{"formula": "TiO2", "sg": "P42/mnm", "case": "on the lattice of SnO2", "experimental value": "unstrained TiO2 (anatase, I41/amd): smallest direct gap 3.5 eV", "xc": "GW (G₀W₀@PBE)", "computed direct gap Eg,dir [eV]": 2.507}
{"formula": "CaCo₂Ge₂", "sg": "I4/mmm, no. 139", "case": "cell parameters taken from YCo₂Ge₂", "xc": "MS2", "near-Fermi-level density of states (DOS, window half-width ≈ 0.2 eV) [states/eV per atom]": 0.322}
{"formula": "SmFeB₃O₇", "sg": "Cmme, no. 67", "xc": "PBE+U", "E_f [eV atom⁻¹]": -2.88}
{"formula": "CaHgAs", "sg": "P6₃/mmc, no. 194", "xc": "DFT-PBE", "E_f [eV atom⁻¹]": -0.52}
{"formula": "K₂Fe₂As₂O₉", "sg": "P1̄, no. 2", "xc": "DFT (r2SCAN)", "highest spin moment of any atom [Bohr magnetons]": 3.970}
{"formula": "ordered In₀.₇₅Ga₀.₂₅Se", "sg": "Pm, no. 6", "case": "ε = -3.6% along [100], all other strain components zero", "xc": "PET-OMat-S+D3(BJ) (machine-learned potential)", "strain energy Es [meV atom⁻¹]": 8.056, "longitudinal stress in uniaxial tension (+) or compression (−) [GPa]": -2.635}
{"formula": "ZrRu₆Si₆", "sg": "P6/mmm, no. 191", "case": "cell parameters taken from ZrCo₆Si₆", "xc": "DFT-PBEsol", "near-Fermi-level density of states (DOS, window half-width ≈ 0.4 eV) [states/eV per atom]": 0.737}
{"formula": "WRuSi", "sg": "P6̄2m, no. 189", "xc": "WC", "Fermi-level density of states [states/eV per atom]": 1.125}
{"formula": "ordered InTe₀.₇₅S₀.₂₅", "sg": "Cmmm, no. 65", "case": "ε_biax = +1.6% in the (001) plane, all other strains zero", "xc": "HSE06@PBE", "computed bandgap [eV]": 0.64}
{"formula": "MnMoN₂", "sg": "P6₃/mmc, no. 194", "xc": "DFT (LDA)", "magnetic moment [μB per atom]": 0.53}
{"formula": "ordered Mg₀.₂₅Cd₀.₂₅Zn₀.₅O", "sg": "Amm2, no. 38", "case": "-0.75% strain applied along the [010] axis", "xc": "DFT-PBE", "remark": "doubtful", "orientationally averaged electronic relative permittivity εr,∞": 5.026, "long-wavelength index of refraction (isotropic average)": 2.242}
{"formula": "SnGeBi₂Te₅", "sg": "R3m, no. 160", "case": "[11̄00]–[0001] shear strain: +4.5%", "xc": "DFT (r2SCAN)", "computed direct gap Eg,dir [eV]": 0.391}
{"formula": "Al₂NP", "sg": "P3m1, no. 156", "xc": "DFT-PBE", "isotropic shear modulus μ (Hill approximation) [GPa]": 55.39, "Hill Young's modulus EH [GPa]": 142.5, "elastic stiffness c11 [GPa]": 176.7, "elastic stiffness c12 [GPa]": 77.63, "elastic stiffness c13 [GPa]": 63.67, "elastic stiffness c33 [GPa]": 241.5}
{"formula": "defect chalcopyrite HgAl₂Se₄", "sg": "I4̄, no. 82", "xc": "HSE06@PBE", "computed bandgap [eV]": 2.39}
{"formula": "Li₂AuCl₃", "sg": "P3̄m1, no. 164", "xc": "DFT-PBEsol", "computed bandgap [eV]": 1.39}
{"formula": "CdB4Sn", "sg": "Pmmm", "xc": "DFT-PBEsol", "V/N [A^3/atom]": 11.4}
{"formula": "Sc₅YN₆", "sg": "P4/mmm, no. 123", "xc": "PET-OMat-S+D3(BJ) (machine-learned potential)", "E_f [eV atom⁻¹]": -2.06}
{"formula": "RhCuAl₂", "sg": "P4/mmm, no. 123", "xc": "PET-OMAD-S (machine-learned potential)", "remark": "without LO-TO splitting", "maximum zone-center phonon frequency (no LO-TO splitting) [1/cm]": 363}
{"formula": "PtAl₃", "sg": "R3̄m, no. 166", "xc": "DFT (r2SCAN)", "E_f [eV atom⁻¹]": -0.43}
{"formula": "calcium titanate", "sg": "Amm2, no. 38", "xc": "DFT-PBEsol", "CBM effective mass [m₀]": 0.69}
{"formula": "LiNaO", "sg": "P4/nmm", "case": "-1.6% biaxial strain in the (001) plane", "xc": "PBE+D3(BJ)", "strain energy Es [meV atom⁻¹]": 2.145, "mean in-plane stress σ∥ (positive = tensile) [GPa]": -2.244}
{"formula": "alpha-silicon nitride", "sg": "P31c, no. 159", "case": "(0001) plane strained biaxially by -1%", "experimental value": "unstrained Si3N4 (P31c): optical gap 5.6 eV (powder, diffuse reflectance edge)", "xc": "HSE06@PBE", "computed direct gap Eg,dir [eV]": 6.360}
{"formula": "Ba₂TiSnO₆", "sg": "Fm3̄m, no. 225", "case": "at a pressure of 4 GPa", "xc": "DFT-PBEsol", "lattice constant a [Å]": 8.042, "D_calc [g/cm3]": 6.861, "mean nearest-neighbour distance [Å]": 2.148, "minimum first-shell distance around Ti [Å]": 1.962, "first-shell Ti bond distance (max.) [Å]": 1.962, "relative volume change [%]": -2.251}
{"formula": "KBiTi₂O₆", "sg": "P4/mmm, no. 123", "case": "at a pressure of 2.5 GPa", "experimental value": "K0.5Bi0.5TiO3 (alloy, P4mm) at ambient pressure: optical gap 3.01 eV (ceramic, direct, (αhν)^2 plot, UV-visible Tauc plot)", "xc": "DFT-PBE", "computed bandgap [eV]": 1.93}